Q: What does HSE06 give for NaCuH<sub>2</sub>S<sub>2</sub> (space group Pccm)?
A: The theoretical E<sub>gap</sub> is 2.98 eV.

Q: What does GFN1-xTB (tight binding) give for ZrSi5C6 (space group P3m1)?
A: The lowest optical-branch frequency at the BZ center (negative for an imaginary mode) is 41.25 cm⁻¹.

Task: estimate the optB88-vdW result for GeSn2S3Se3 (space group Cm) (remark: doubtful).
Answer: electron effective mass 0.34 m0

Q: What does PET-MAD-S 1.6 (machine-learned potential) give for Mo<sub>4</sub>Ag (space group Fmmm) (ε_[010] = +1.5%, uniaxial)?
A: The atomic volume is 16.2 Å³/atom.

Task: estimate the PBE result for Mn<sub>3</sub>S<sub>2</sub>Te (space group P3m1) (remark: not the ground state).
Answer: calculated density 3.953 g/cm3, ⟨d<sub>NN</sub>⟩ 2.471 Å, unit-cell parameter a 4.096 Å, cell length c 10.31 Å and average nearest-neighbor distance at the 4-coordinate Mn site 2.541 Å

Task: estimate the r2SCAN result for InAlS3 (space group Cm).
Answer: calculated density 3.749 g/cm3, ⟨d<sub>NN</sub>⟩ 2.374 Å, unit-cell parameter a 15.83 Å, unit-cell edge length b 3.757 Å, cell length c 7.223 Å and conventional unit cell angle β 100.9 deg

Task: estimate the GFN1-xTB (tight binding) result for TaSi4C5 (space group P3m1).
Answer: atomic volume 11.8 Å³/atom

Task: estimate the PBE+D3(BJ) result for bismuth telluride (space group R-3m) (ε<sub>biax</sub> = -1.6% in the (0001) plane).
Answer: atomic volume 33.2 Å³/atom
Experimentally, unstrained Bi2Te3 (R-3m) has a volume of 33.87 Å³/atom (diffraction).